According to r2SCAN, monoclinic Ag2CdSiS3Se (Cm, monoclinic) has a volume of 23.0 Å³/atom.

At the PBEsol level, cubic BaSrLuAsO6 (F-43m, cubic) shows a volume of 12.9 Å³/atom.

According to r2SCAN, monoclinic MgSbSeSI (C2/m, monoclinic) has a volume of 26.9 Å³/atom.

At the PBEsol level, HfTiRuN3 (I4mm) shows a volume of 10.3 Å³/atom.

At the LDA level, CdHgZn2Te4 (Cm) shows a volume of 30.3 Å³/atom.

At the BLYP level, tetragonal ordered Mg0.5Zn0.5O (P-4m2, tetragonal) (+1% uniaxial strain along [001]) shows a volume of 12.8 Å³/atom.

At the r2SCAN level, hexagonal NaAgTe (P63/mmc, hexagonal) shows a volume of 26.3 Å³/atom.

According to PET-OMAD-S (machine-learned potential), cubic AuIn2 (Fm-3m, cubic) has a volume of 23.3 Å³/atom. In experiments on it, the volume is 22.91 Å³/atom (diffraction).

According to r2SCAN, chalcopyrite ZnGeP2 (-1% biaxial strain in the (001) plane) has a volume of 19.7 Å³/atom. When unstrained ZnGeP2 (I-42d) is measured, the volume is 20.05 Å³/atom (diffraction).

At the HSE06 level, Au9CdIn2 (P-3m1) shows a volume of 18.3 Å³/atom.

At the HSE06 level, orthorhombic Mg3MoP4 (Pmn21, orthorhombic) (+0.5% uniaxial strain along [100]) shows a volume of 23.6 Å³/atom.

At the PBEsol level, Mg3BN3 (P4/mmm) shows a volume of 10.7 Å³/atom. Experimentally, Mg3BN3 (P63/mmc) has a volume of 12.46 Å³/atom (diffraction).

At the PBEsol level, rhombohedral MgGeN2 (R3m, rhombohedral) (+2% biaxial strain in the (10-10) plane) shows a volume of 12.3 Å³/atom.

According to r2SCAN, ThCr2Si2-type LaCo2P2 (at 2 GPa) has a volume of 15.7 Å³/atom.

According to SCAN+rVV10, PbHgSSe (P63mc) (at 1 GPa) has a volume of 27.7 Å³/atom.

According to rVV10, trigonal VInSbF6 (P3, trigonal) (-1% biaxial strain in the (0001) plane) has a volume of 16.6 Å³/atom.